DFT results

compound & space group & system & functional & remark & result & measured \\
\hline
HfWC & P3m1 & - & PBEsol & - & electronic density of states near the Fermi level (within about 0.2 eV) 0.363 states/eV per atom; Fermi-surface average of vF 2.248 10⁵ m/s; GH 115.8 GPa; Hill-averaged Young's modulus 301.0 GPa; elastic tensor component C11 440.5 GPa; elastic tensor component C12 162.8 GPa & - \\
triclinic Sb2SeTe2 & P1 & neutral point defect V_Se (site 2 of 3), 30-atom cell, from the pure elements & PBE+D3 & doubtful: it includes the strain energy of another functional's geometry & defect formation energy 1.4 eV & - \\
orthorhombic Zr2N2O(001) & Pnma & 16.8 Å film & WC & doubtful: it includes the strain energy of another functional's geometry & γ_surf 2.3 J/m2 & - \\
rhombohedral SiC(11-20) & R3m & 7.7 Å film & PBEsol & - & γ_surf 2.9 J/m2 & SiC (hexagonal, P63mc): mean surface energy 3 J/m² \\
MnS & Fm-3m & (001) surface, 9.9 Å film & PBEsol & not the ground state; doubtful: the reference from which the result counts may be unsound & γ_surf 0.5 J/m2 & - \\
chalcopyrite ZnGeP2(110) & I-42d & 7.8 Å film & SevenNet-0 (machine-learned potential) & - & γ_surf 0.6 J/m2 & - \\
monoclinic AlSe & C2/m & neutral point defect Se_i, 36-atom cell, Se-rich & r2SCAN+rVV10 & doubtful: it includes the strain energy of another functional's geometry & defect formation energy -0.4 eV & - \\
Mo2WS3Se3 & - & two-dimensional (2D) nanosheet & r²SCAN & doubtful: it includes the strain energy of another functional's geometry & mixing enthalpy ΔH_mix with respect to WSSe and MoSSe in the same 2D structure -1.950 meV/atom & - \\
monoclinic Ag3SnP7(010) & P2_1/m & 11.0 Å film & PBEsol & - & avg. NN distance rNN 2.272 Å; film thickness t from the outermost nuclear positions 9.824 Å; shortest interatomic contact 2.044 Å & - \\
trigonal MgZn3S4 & P3m1 & neutral point defect V_S (site 3 of 4), under +1% of biaxial strain in the (0001) plane, 32-atom cell & HSE06@PBE & - & computed maximum gap around the Fermi energy 2.647 eV; computed energy of the lowest unoccupied state relative to the highest occupied state 2.647 eV & Zn0.75Mg0.25S (alloy, P63mc): band gap 3.95 eV (film, 300 K, optical transmission) \\
rhombohedral Ta2NbN3 & R32 & - & r²SCAN & - & enthalpy of formation -1.4 eV/atom & - \\
1T-TiSe2 & P-3m1 & neutral point defect Se_i, 27-atom cell, Ti-rich & PET-OMat-S (machine-learned potential) & doubtful: it includes the strain energy of another functional's geometry & defect formation energy 4.6 eV & - \\